Computed values

crystal & space group & system & functional & remark & result & lab value \\
\hline
SrSbO2Cl & Cmcm & - & DFT (LDA) & doubtful & m$_{h}$* (harmonic average over directions) 2.474 m_0 & - \\
TiTaNbRu$_{3}$ & P4mm & - & PET-MAD-S 1.6 (machine-learned potential) & - & Voigt–Reuss–Hill shear modulus 64.57 GPa; E$_{Hill}$ 173.1 GPa; C11 259.1 GPa; C12 121.2 GPa; C13 155.7 GPa; C33 241.5 GPa & - \\
LaH$_{2}$Cl & R$\bar{3}$m & free-standing 2D crystal, 2-layer & rVV10 & - & cleavage energy E$_{cl}$ 0.27 J/m^2 & - \\
In$_{5}$P$_{2}$AsSb$_{2}$(100) surface & Imm2 & 4.4-Å-thick slab & HISS & - & EA 3.48 eV & - \\
NbPd$_{6}$Cu & P4/mmm & point defect Pd$_\text{Cu}^{×}$, 32-atom supercell, referenced to the pure elements & r2SCAN+D3(BJ) & - & E$_{form}$ 0.19 eV & - \\
Ti$_{2}$Ag & I4/mmm & point defect Na$_\text{Ti}$, substitution level 1/18 & DFT (r2SCAN) & - & energy of substitution 2.24 eV & - \\
ZrGaAl$_{2}$ & I4/mmm & point defect V$_\text{Al}^{×}$, 36-atom supercell, referenced to the pure elements & DFT-PBEsol & - & E$_{form}$ 2.71 eV & - \\
Co$_{3}$Al$_{3}$Si & R$\bar{3}$m & point defect As$_\text{Si}$, substitution level 1/4 & PBEsol+DMFT & - & long-time d-shell moment in the paramagnet (maximum over sites) 0.235 μB; maximum instantaneous local moment of a d shell 1.316 μB & - \\
Rb$_{2}$KNbO$_{4}$ & I$\bar{4}$2m & - & hybrid DFT (HSE06) & - & calculated max. energy gap near E$_{F}$ 4.695 eV; calculated electronic gap between occupied and empty levels 4.695 eV & - \\
MgRuCoGe & F-43m & neutral Ge-on-Mg antisite, 32-atom cell & r2SCAN+rVV10 & - & density of states within about 0.4 eV of the Fermi energy 0.352 states/eV per atom & - \\
ZrTi$_{3}$C$_{3}$N & R3m & point defect V$_\text{C}^{×}$ (site 1 of 3), supercell size: 32 atoms & DFT-PBEsol & - & density of states within about 0.4 eV of the Fermi energy 0.259 states/eV per atom & - \\
CoNi$_{3}$B$_{2}$ & Fmm2 & point defect Fe$_\text{Co}$, x_Fe = 25% & DFT (r2SCAN) & doubtful: two programs disagree under PBEsol & total magnetization of the cell 7.459 μB & - \\
Ti3Se4 & P63/m & Ag substituting for Ti, 1 in 12 & DFT-PBEsol & doubtful: the average over energy may be far from the value at the Fermi level itself, and can even change the other way & density of states within about 0.4 eV of the Fermi energy 0.620 states/eV per atom & - \\
Sr$_{2}$CaCu$_{3}$O$_{6}$ & C2/m & - & hybrid DFT (HSE06) & - & average volume per atom 12.7 Å³/atom & - \\
WMoS$_{3}$Se & Pmc2$_{1}$ & free-standing 2D crystal, 2-layer & r2SCAN+D3(BJ) & - & calculated minimum direct energy gap 1.446 eV & - \\
Pd$_{3}$As & P1 & point defect P$_\text{As}$, substitution level 1/8 & hybrid DFT (HSE06) & - & density of states within about 0.4 eV of the Fermi energy 0.323 states/eV per atom & - \\
Sc$_{6}$As$_{5}$Te & C2/m & point defect Ga$_\text{Sc}$ (site 2 of 2), substitution level 1/18 & DFT-PBEsol & - & energy of substitution 3.56 eV & - \\
VIr$_{5}$(100) surface & Cmmm & 7.6-Å-thick slab & HSE12+SOC & - & density of states within about 0.2 eV of the Fermi energy 0.649 states/eV per atom & - \\
Cs$_{2}$AgAuCl$_{6}$ & I4/mmm & - & DFT-PBEsol & - & average volume per atom 28.4 Å³/atom & volume 29.98 Å³/atom (diffraction) \\
TiTa$_{5}$Pt$_{2}$ & P$\bar{4}$m2 & point defect V$_\text{Ti}^{×}$, supercell size: 32 atoms & DFT-PBEsol & - & density of states within about 0.4 eV of the Fermi energy 0.774 states/eV per atom & - \\
Cu$_{2}$CrSe$_{4}$ & P$\bar{4}$2m & free-standing 2D crystal, layer count 1 & r2SCAN+rVV10 & - & ionization energy 5.11 eV & - \\
Ag$_{2}$SnSe$_{3}$(010) surface & Cmc2$_{1}$ & 7.3-Å-thick slab & hybrid DFT (HSE06) & - & EA 4.36 eV & - \\
Na2TiTeO6 & R3 & - & GW (G0W0@r2SCAN) & - & calculated max. energy gap near E$_{F}$ 5.111 eV; calculated electronic gap between occupied and empty levels 5.111 eV & - \\
SrCuO$_{6}$I(11$\bar{2}$0) surface & P312 & 5.1-Å-thick slab & DFT (r2SCAN) & - & mean nearest-neighbor separation 1.879 Å; height difference between the highest and lowest nuclei in the film 4.024 Å; shortest interatomic contact 1.754 Å & - \\
Cs$_{6}$Fe$_{2}$O$_{5}$ & Cm & - & MGGAC & - & largest single-site spin moment (m$_{max}$) 3.458 μB & - \\
Mg$_{2}$Co$_{3}$CuO$_{8}$ & R3m & point defect Cu$_\text{Mg}^{×}$ (4-fold site), supercell size: 28 atoms & PBEsol+SOC & - & total magnetization of the cell 4.992 μB; largest single-site spin moment (m$_{max}$) 0.446 μB; largest absolute orbital contribution to an atom's magnetic moment 0.038 μB & - \\
palladinite (PdO) & - & point defect P$_\text{O}$, substitution level 1/16 & DFT-PBEsol & - & calculated electronic gap between occupied and empty levels 0.000 eV & - \\
YTlSSe & P6$_{3}$mc & point defect Te$_\text{Se}$, substitution level 1/8 & DFT (LDA) & doubtful: it includes the strain energy of another functional's geometry & energy of substitution 0.81 eV & - \\
Sr$_{5}$Ag$_{2}$In & Fmmm & point defect V$_\text{In}^{×}$, supercell size: 32 atoms & hybrid DFT (HSE06) & - & density of states within about 0.4 eV of the Fermi energy 0.644 states/eV per atom & - \\
CoPd(10$\bar{1}$0) surface & P$\bar{3}$m1 & 4.6-Å-thick slab & hybrid DFT (HSE06) & - & calculated electronic band gap 0.00 eV & bulk Pd0.5Co0.5 (alloy): band gap 0 eV (metallic, no gap) \\
V$_{2}$W$_{5}$(001) surface & C2/m & 20.6-Å-thick slab & DFT-PBEsol & - & surface energy σ 4.07 J/m^2 & - \\
SiS$_{2}$ & - & point defect Ga$_\text{Si}$ in a sheet, x_Ga = 4.17% & DFT (r2SCAN) & - & calculated max. energy gap near E$_{F}$ 1.609 eV; calculated electronic gap between occupied and empty levels 0.000 eV & - \\